* FeTi2S2Se2 in C2/m, (001) surface, 10.5 Å film: DFT (PBEsol) (remark: doubtful) average nearest-neighbor distance 2.333 Å, slab thickness between the outermost nuclei 9.957 Å, separation of the closest pair of atoms 2.271 Å
* Hf2SiSn in P21/m, no. 11, (010) surface, 7.8 Å thin film: DFT (PBEsol) E_surf 1.6 J/m2
* In3GaTe4 in Pm, sheet, 1 layer: HSE06@PBE conduction band minimum below the vacuum level 3.7 eV
* HfSSe in P21/m, no. 11, 2D sheet, layer count 1: WC ionization energy 5.8 eV
* Al2GaInO6 in R3, no. 146, tin-for-indium substitution (SnIn), 1 of 4 replaced: DFT (PBE) substitution energy 1.5 eV
* SnAu3Li2 in C2/m, no. 12, (010) surface, 4.2 Å thin film: DFT (PBE) mean density of states in a window of roughly ±0.2 eV centred on E_F 0.348 states/eV per atom
* GeTiO4 in Cmmm, no. 65, (100) surface, 12.8 Å thin film: DFT (PBEsol) conduction band minimum below the vacuum level 6.0 eV
* MoWS4, 2D sheet: DFT (PBE) lattice parameter along the a axis 3.186 Å, cell length b 5.518 Å, vertical height h between the lowest and highest atoms 3.136 Å
* MoTe2 in P21/m, no. 11: DFT-LDA (remark: doubtful: it includes the strain energy of another functional's geometry) enthalpy of formation -0.2 eV/atom [experimental value: formation enthalpy -84 kJ/mol (powder, 298.15 K, quoted from O'Hare and Hope)]
* PtAs in P63/mmc, no. 194, germanium-for-arsenic substitution (GeAs), 12.5% Ge-doped: r2SCAN meta-GGA lattice parameter along the a axis 3.866 Å, unit-cell edge length c 5.473 Å, ⟨d_NN⟩ (dopant site, 6-fold coordination) 2.577 Å, per-atom volume change ΔV/V_0 -0.416 %
* GeSi3 in C2/m, Ga substituting for Ge, 1 in 8: DFT (PBEsol) substitution energy 0.6 eV
* SnNiCu2 in Pmn21, no. 31: MACE-MPA-0 (machine-learned potential) (remark: without LO-TO splitting) highest phonon wavenumber at q = 0 (without LO–TO splitting) 206 1/cm